Computed values

Co3Cu3Sb2 [P4mm] by GGA-PBEsol => atomic volume 13 Å3/atom
TiSnSi2O8 [Immm, no. 71] by MACE-MPA-0 (machine-learned potential) => atomic volume 10 Å3/atom
TiSiO4 (titanium orthosilicate) [C2, no. 5], +2% biaxial strain in the (010) plane by rigid-ion Morse (force field) => atomic volume 14 Å3/atom
Si5Ge7 [Cm, no. 8], at 2 GPa by Tersoff (force field) => atomic volume 21 Å3/atom
Pt4SSe7 [P3m1, no. 156] by rev-vdW-DF2 => atomic volume 20 Å3/atom
AgNaF2 [R-3m, no. 166] by PET-MAD-S 1.6 (machine-learned potential) => atomic volume 13 Å3/atom
HfMoO5 [C2/m, no. 12], Cm order with 86% unlike pairs by r²SCAN => atomic volume 14 Å3/atom
D019 Ti3In [P63/mmc, no. 194] by PET-MAD-S 1.6 (machine-learned potential) => atomic volume 18 Å3/atom
RbNaLi2Cl6 [Pmm2, no. 25], at 3 GPa by GGA-PBEsol => atomic volume 20 Å3/atom
ScAlN2 [P3m1, no. 156] by r²SCAN => atomic volume 12 Å3/atom
B1 lead monoselenide, -1.6% uniaxial strain along [110] by LDA => atomic volume 27 Å3/atom; vs experimental value: unstrained PbSe (Fm-3m): volume = 28.67 Å³/atom (298 K, diffraction)
InGaAlP3 [P3m1] by r²SCAN => atomic volume 22 Å3/atom